* rhombohedral ordered GaP0.5Sb0.5 [R3m], -0.5% biaxial strain in the (0001) plane: PBE computed VBM–CBM gap 0.00 eV
* monoclinic In3BP2As2 [Pm]: HSE06 (remark: doubtful: the step to a band edge, which was taken from another method's bands, may not hold here) computed VBM–CBM gap 0.00 eV
* trigonal magnesium germanium nitride [P3m1], +3% uniaxial strain along [0001], other dimensions held: HSE06@PBE computed VBM–CBM gap 1.39 eV [experiment: MgGeN2 (Pna21): band gap = 4.28 eV (film, optical transmittance)]
* rocksalt rubidium chloride, at 1.5 GPa: MS2 computed VBM–CBM gap 5.86 eV [experiment: RbCl (rocksalt, Fm-3m) at ambient pressure: band gap = 8.2 eV (80 K, direct, Γ15(3/2)-Γ1 interband threshold, optical absorption)]
* trigonal CdZn2S3 [P3m1], +1.6% biaxial strain in the (0001) plane, other dimensions held: PBEsol computed VBM–CBM gap 1.35 eV
* Cu2CN2 [I4/mmm], -2.25% biaxial strain in the (100) plane: AM05 computed VBM–CBM gap 0.38 eV
* rocksalt lithium bromide, at 10 GPa: HSE06 computed VBM–CBM gap 6.88 eV [experiment: LiBr (Fm-3m) at ambient pressure: optical gap = 7.2 eV (lowest absorption peak)]
* GeSSe, sheet, on the lattice of SnSSe: HSE06@PBE computed VBM–CBM gap 1.07 eV
* hexagonal lanthanum oxide, +2% uniaxial strain along [0001], other dimensions held: GW (G₀W₀@PBEsol) computed VBM–CBM gap 5.52 eV [experiment: unstrained La2O3 (hexagonal, P-3m1): band gap = 5.8 eV]
* monoclinic Ta2N2PBr [Pc]: PBE computed VBM–CBM gap 0.00 eV
* InBiPCl, ultrathin sheet: r²SCAN (remark: doubtful: so small a gap may close between the k-points) computed VBM–CBM gap 0.05 eV
* defect chalcopyrite CdAl2Te4 [I-4]: PBEsol+D3(BJ) computed VBM–CBM gap 1.51 eV